DFT results

PET-OMat-S (machine-learned potential) gives GeSi2O6 (space group No. 5) (+1% axial strain in the [001] direction) an elastic strain energy of 0.380 meV per atom and a uniaxial stress (+ tensile, − compressive) of 0.881 GPa. r2SCAN gives cubic perovskite BaRuO3 (space group No. 221) (+2% axial strain in the [111] direction) a spin polarization around the Fermi energy of -52.99 %. optB88-vdW gives HfSSe (space group No. 164) a bulk elastic modulus of 37 GPa. LDA predicts that Na2CdGe (space group F-43m) has a density of states within about 0.2 eV of the Fermi energy of 0.099 states/eV per atom, a G_Hill of 18.99 GPa, a modulus of elasticity (Hill average) of 48.95 GPa, a single-crystal elastic constant C11 of 53.85 GPa, a single-crystal elastic constant C12 of 31.09 GPa and a single-crystal elastic constant C44 of 26.75 GPa. PBEsol gives HfCoNiSi2 (space group No. 119) (biaxially strained by +1.2% in the (110) plane) a volume per atom of 13.4 A^3/atom. PBEsol predicts that ZrGe3O8 (space group C222) (-3% biaxial strain in the (100) plane) has a cell parameter a of 5.513 Å, a b of 9.305 Å, a c of 5.201 Å, a crystal density of 5.442 g cm⁻³, a mean nearest-neighbour distance of 1.900 Å and a minimum first-shell coordination distance d_min of Zr of 2.030 Å. WC+SOC predicts that rocksalt AgCl (biaxially strained by +1.6% in the (111) plane) (remark: doubtful) has a m_h* (harmonic average over directions) of 0.676 m0. Experimentally, RbI (Fm-3m) has a volume of 49.21 Å³/atom (diffraction). r2SCAN gives B2 RbI a volume per atom of 43.6 A^3/atom. PBEsol gives YInAl2N4 (space group No. 25) a volume per atom of 11.0 A^3/atom. PBEsol gives SnWO5 (space group No. 8) (+1.5% biaxial strain in (001), no Poisson relaxation) (remark: doubtful) a m_h* (harmonic average over directions) of 5.997 m0. PBEsol predicts that CdSiAs2 (space group No. 156) (P = 3 GPa) has a density of states within about 0.2 eV of the Fermi energy of 0.346 states/eV per atom and a ⟨v_F⟩ of 4.528 10⁵ m/s. WC gives Zn3InGaO6 (space group No. 160) a m_h* (harmonic average over directions) of 0.949 m0. As measured, BaZnF4 (Cmc21) at ambient pressure has a volume of 14.79 Å³/atom (10 K, diffraction). PBEsol predicts that BaZnF4 (space group No. 166) (P = 10 GPa) has a volume per atom of 13.4 A^3/atom. PBE predicts that a free-standing 2D crystal of Bi3SbTe6 has an electron affinity (EA) of 4.54 eV. When LiTaO3 (R3c) is measured, the volume is 10.57 Å³/atom (293 K, diffraction). AM05 gives LiTaO3 (space group No. 221) a volume per atom of 12.2 A^3/atom. PW91 predicts that rock-salt HgTe (space group Fm-3m) has a density of states within about 0.2 eV of the Fermi energy of 0.571 states/eV per atom and a ⟨v_F⟩ of 8.474 10⁵ m/s.